Simulation summary

Within GGA-PBEsol, triclinic Sr<sub>2</sub>Sb<sub>2</sub>O<sub>4</sub>BrCl (P-1, no. 2) (2 + 2 superlattice) is found to have a volume of 21 Å³ per atom.
trigonal ZrVTe<sub>4</sub> (P-3m1, no. 164) (1 + 1 superlattice) was studied in BEEF-vdW, where its volume equals 29 Å³ per atom.
Within r²SCAN, triclinic Th<sub>2</sub>SnPbS<sub>6</sub> (P-1, no. 2) (2 + 2 superlattice) is found to have a hole mass (harmonic mean over directions) of 0.634 m_e.
Within r²SCAN, tetragonal BaAg<sub>2</sub>Sb<sub>2</sub> (I4/mmm, no. 139) is found to have a formation energy of -0.6 eV per atom.
trigonal Ni<sub>2</sub>AlSi<sub>2</sub> (P-3m1, no. 164) was studied in SevenNet-l3i5 (machine-learned potential), where its elastic constant C44 equals 18.43 GPa, its highest zone-centre vibration of the computed cell equals 413.9 cm⁻¹, its Poisson's ratio (Hill average) equals 0.405, its longitudinal speed of sound in a polycrystal equals 6.129 km/s, its transverse speed of sound in a polycrystal equals 2.455 km/s and its elastic Debye temperature equals 354.7 K.
Within HSE, monoclinic Zn<sub>2</sub>GaAl (C2/m, no. 12) is found to have a volume of 16 Å³ per atom.
Within GGA-PBEsol, Zn2SeS (P4/mmm) (1 + 1 superlattice) is found to have a volume of 17 Å³ per atom.
Within PBEsol+SOC, L10 VRh is found to have a density of states within about 0.4 eV of the Fermi level of 1.090 states/eV per atom.
Ta2Co (I4/mcm) was studied in GGA-PBEsol, where its volume equals 15 Å³ per atom. In experiments on Ta2Co (I4/mcm), the volume is 15.49 Å³/atom (diffraction).
rhombohedral zinc carbodiimide (R-3m, no. 166) was studied in GGA-PBEsol, where its volume equals 11 Å³ per atom. As measured, ZnCN2 (I-42d) has a volume of 13.16 Å³/atom (293 K, diffraction).
orthorhombic LaCoInGaBi (Pmmm, no. 47) (1 + 1 superlattice) was studied in r²SCAN, where its density equals 8.162 g/cm³, its mean distance to the nearest neighbour equals 2.636 Å, its lattice constant a equals 4.644 Å, its lattice constant b equals 5.086 Å, its lattice constant c equals 5.094 Å and its mean distance from In to its 2 nearest neighbours equals 2.543 Å.
Within MGGAC, hexagonal MoWN<sub>2</sub> (P-6m2, no. 187) (4 + 4 superlattice) is found to have a calculated band gap of 0.0 eV.
Within r2SCAN+D3(BJ), a 2D slab of tantalum disulphide is found to have a density of states within about 0.2 eV of the Fermi level of 0.759 states/eV per atom.
Within GGA-PBEsol, monoclinic Pb<sub>2</sub>Sn<sub>4</sub>S<sub>4</sub>TeSe (Cm, no. 8) (1 + 1 superlattice) is found to have a mean electron effective mass of 0.25 electron masses.
orthorhombic LaAuAlGa<sub>2</sub> (Imm2, no. 44) was studied in MACE-MPA-0 (machine-learned potential), where its shear modulus (Hill average) equals 39.34 GPa, its Young's modulus (Hill average) equals 101.1 GPa, its highest zone-centre vibration of the computed cell equals 267.5 cm⁻¹, its Poisson's ratio (Hill average) equals 0.285, its longitudinal speed of sound in a polycrystal equals 4.057 km/s and its transverse speed of sound in a polycrystal equals 2.225 km/s.
Within GGA-PBEsol, Mo₂RuPtSi₂ (Pmc2₁) (1:1 superlattice) is found to have a density of states within about 0.4 eV of the Fermi level of 0.738 states/eV per atom.